DFT results

Task: estimate the r2SCAN+D3(BJ) result for CHI3 [P63] (at 3 GPa).
Answer: mean atomic volume 25 Å3/atom

Q: What does GGA-PBEsol give for BaSe [P6_3mc, hexagonal]?
A: The mean atomic volume is 41 Å3/atom.
When BaSe (Fm-3m) is measured, the volume is 35.94 Å³/atom (diffraction).